Simulation summary

GGA-PBEsol run on NiCuAl2 (space group P4/mmm), -0.5% isotropic strain within the (100) plane finished: electronic DOS in a window of about ±0.2 eV centered on the Fermi energy = 0.224 states/eV per atom, ⟨v_F⟩ = 9.286 10⁵ m/s, strain energy per atom = 0.299 meV per atom, average of the two in-plane principal stresses (tension taken as positive) = -0.712 GPa
r²SCAN run on Al3NP2 (space group P3m1), -3% isotropic strain within the (0001) plane finished: volume per atom = 16.1 Å³ per atom
PBE+D3(BJ) run on trigonal selenium (space group P3221), -2.4% isotropic strain within the (10-10) plane finished: theoretical minimum direct band gap = 0.733 eV [experimental value: unstrained Se (P3221): smallest direct gap 1.95 eV (at an unstated temperature)]
GGA-PBEsol run on Ir2PtCuAl8 (space group C222), +2.4% uniaxial strain along [001] finished: length of lattice vector a = 5.207 angstrom, cell length b = 8.363 angstrom, lattice parameter c = 8.644 angstrom, theoretical density = 7.579 g/cm³, average distance from each atom to its closest neighbor = 2.587 angstrom, shortest Pt–neighbor distance in the first coordination shell = 2.580 angstrom
GGA-PBEsol run on In2GaP3 (space group P3m1), uniaxial strain ε = +0.75% along [0001] finished: average strain perpendicular to the loading direction = -0.172 %
GGA-PBEsol run on hcp cobalt, under an applied pressure of 20 GPa finished: length of lattice vector a = 2.400 angstrom, lattice parameter c = 3.878 angstrom, theoretical density = 10.11 g/cm³, average distance from each atom to its closest neighbor = 2.383 angstrom, shortest Co–neighbor distance in the first coordination shell = 2.383 angstrom, first-shell Co bond distance (max.) = 2.400 angstrom [experimental value: Co (hcp, P63/mmc) at ambient pressure: a = 2.5, c = 4.06 Å, density 8.71 g/cm³ (298 K)]
GGA-PBE run on PtPdNi2Si4 (space group Pm) finished: volume per atom = 13.8 Å³ per atom
GGA-PBEsol run on ordered In0.75Al0.25Sb (space group Cm), +2% isotropic strain within the (010) plane finished: volume per atom = 34.1 Å³ per atom
PBE+U run on NiVO3F2 (space group Cmcm) finished: length of lattice vector a = 3.352 angstrom, cell length b = 9.867 angstrom, lattice parameter c = 10.42 angstrom
PBE+D3(BJ) run on silicon carbide (SiC) (space group P3m1), +1.5% isotropic strain within the (10-10) plane finished: theoretical minimum direct band gap = 3.010 eV [experimental value: unstrained SiC (cubic, F-43m): smallest direct gap 6.0 eV (300 K)]
mBJ run on double perovskite BYNO finished: theoretical band gap = 3.83 eV [experimental value: band gap 3.8 eV (powder, diffuse reflectance)]
GGA-PBE run on MnBiGaTe4, atomically thin sheet, constrained to the MnBiInTe4 lattice (remark: doubtful) finished: work function φ = 4.94 eV
GGA-PBEsol run on Al4O5 (space group Cmcm) finished: length of lattice vector a = 3.004 angstrom, cell length b = 10.25 angstrom, lattice parameter c = 12.04 angstrom, theoretical density = 3.365 g/cm³, average distance from each atom to its closest neighbor = 1.825 angstrom, shortest Al–neighbor distance in the first coordination shell = 1.764 angstrom
HSE run on Ba2ZrTiO6 (space group Fm-3m), +1% uniaxial strain along [001] finished: theoretical minimum direct band gap = 3.910 eV
GGA-PBEsol run on SnGe3Si2As8 (space group Pm) finished: electronic DOS in a window of about ±0.4 eV centered on the Fermi energy = 0.237 states/eV per atom
DFT-LDA run on NaLiCu2Te2 (space group P-3m1) finished: electron effective mass = 0.09 m0